| Crystal | Symmetry | Case | Theory | Remark | Result | observed |
|---|---|---|---|---|---|---|
| PtBi | P63/mmc | on the lattice of PtSn | PBEsol | - | resistivity times mean free path, ρλ (in the basal plane) 8.723 10⁻¹⁶ Ω m²; resistivity times mean free path, ρλ (along c) 11.28 10⁻¹⁶ Ω m² | - |
| cubic SrTiO3 | Pm-3m | -1.5% biaxial strain in the (001) plane | MACE-MPA-0 (machine-learned potential) | - | volume 12.0 Å³/atom | unstrained SrTiO3 (Pm-3m): volume 11.85 Å³/atom (diffraction) |
| Ca2Ni6P5 | I4/mmm | +3% uniaxial strain along [001] | PBEsol | - | lattice constant a 3.794 Å; lattice constant c 24.30 Å; density 5.574 g/cm³; mean distance to the nearest neighbour 2.359 Å; shortest distance from Ca to its first shell of neighbours 2.923 Å; longest distance from Ca to its first shell of neighbours 3.064 Å | - |
| cubic perovskite lead titanate | - | started as Pm-3m | PBE | - | transverse speed of sound in a polycrystal 3.362 km/s; elastic Debye temperature 480.2 K | PbTiO3 (P4mm): Debye temperature 337 K (polycrystal, calorimetric, specific heat) |
| Hf2S3O | P21 | +2.4% biaxial strain in the (001) plane | PBEsol | - | computed band gap 1.18 eV | - |
| WZ indium phosphide | - | - | revPBE | without LO-TO splitting | highest zone-center phonon frequency 308 cm-1 | InP (F-43m): highest zone-centre phonon 304 cm⁻¹ (at room temperature, by Raman scattering, on a single crystal) |
| Ga2PdPt | P4/mmm | on the lattice of PtNiGa2 | PBEsol | - | mean distance to the nearest neighbour 2.584 Å; mean distance from the Pd site to its 8 nearest neighbours 2.578 Å | - |
| α-Ti | P63/mmc | -0.8% biaxial strain in the (0001) plane | GFN1-xTB (tight binding) | - | lowest optical phonon at the zone centre (negative if imaginary) 150.5 cm⁻¹ | - |
| BiC2V | R3m | - | PBE+D3(BJ) | doubtful: the gap is so narrow that the bands may be inverted | hole mass (harmonic mean over directions) 0.517 m_e | - |
| Ge2S5SbSc | P3m1 | +2% biaxial strain in the (0001) plane | rev-vdW-DF2 | - | volume 21.9 Å³/atom | - |
| Hf2S (dihafnium sulfide) | P63/mmc | -2.4% biaxial strain in the (0001) plane, other dimensions held | SCAN | - | density of states within about 0.2 eV of the Fermi level 0.408 states/eV per atom | - |
| ordered Hg0.5Cd0.5Se0.5Te0.5 | Pmm2 | -4.5% biaxial strain in the (010) plane | HSE06 | - | computed smallest direct gap 0.459 eV | - |
| GeO6SrTi2 | P4/mmm | - | LDA | doubtful: it includes the strain energy of another functional's geometry | formation energy -2.98 eV/atom | - |
| Mg2Ni2Sn | P4/mbm | - | r2SCAN | doubtful: it includes the strain energy of another functional's geometry | formation energy -0.15 eV/atom | - |
| InPbTe | R-3m | - | vdW-DF-cx | - | density of states within about 0.2 eV of the Fermi level 0.219 states/eV per atom | - |
| SeTeW | - | nanosheet | HSE06 | - | electron affinity 3.51 eV | - |